First-principles data

| Crystal | Space group | System | Functional | Remark | Result | experiment |
|---|---|---|---|---|---|---|
| CoSb₆Te₂ | P6̄2m | P = 4 GPa | r2SCAN+SOC | doubtful | DOS at the Fermi level 0.605 states/eV per atom | - |
| WMoN₂ (tungsten molybdenum nitride) | P6₃/mmc | - | PET-MAD-S 1.6 (machine-learned potential) | - | enthalpy of formation -0.44 eV/atom | - |
| AgHgAsS3 | Cc | - | WC | - | theoretical VBM–CBM gap 1.16 eV | band gap 1.9 eV (powder) |
| Na3Fe3TeO8 | C2/m | - | PBE+U | - | theoretical E_CBM − E_VBM over the mesh k-points only (may exceed the true Eg, taken as 0 if below 0.1 eV) 1.37 eV | - |
| AlN (aluminum nitride) | F4̄3m | - | WC | - | theoretical lowest direct band-gap energy E_dir 4.076 eV | AlN (F-43m): smallest direct gap 5.93 eV (film, spectroscopic ellipsometry) |
| SnPtSe₄ (tin platinum selenide) | - | sheet, +2.4% in-plane uniaxial strain perpendicular to the shortest lattice vector | PBE | - | lowest zone-center optical phonon frequency (negative if imaginary) 78.28 1/cm | - |
| CuInI₄ (copper indium iodide) | R3̄m | - | PBE | doubtful: it includes the strain energy of another functional's geometry | enthalpy of formation -0.18 eV/atom | - |
| rutile VO2 | P42/mnm | +1.2% biaxial strain in the (001) plane | revTPSS | - | magnetization M 0.33 μB/atom | - |
| GeSi₃O₈ | C2 | -1.5% strain along [010], no Poisson relaxation | PBEsol | - | direction-averaged hole mass mh (harmonic mean) 2.362 mₑ; strain energy Es 0.745 meV atom⁻¹; uniaxial stress (+ tensile, − compressive) -0.683 GPa | - |
| Ga2AlAs3 | Imm2 | - | PET-OMat-S (machine-learned potential) | without LO-TO splitting | ω_max(Γ) 346 1/cm | - |
| Cd6Se5Te | R3 | +2% uniaxial strain along [0001], other dimensions held | LDA | doubtful | strain energy Es 2.684 meV atom⁻¹ | - |
| SiGe₃ | P4̄m2 | (001) biaxial strain, ε = +2.4% | PBE | - | lowest zone-center optical phonon frequency (negative if imaginary) 85.95 1/cm | - |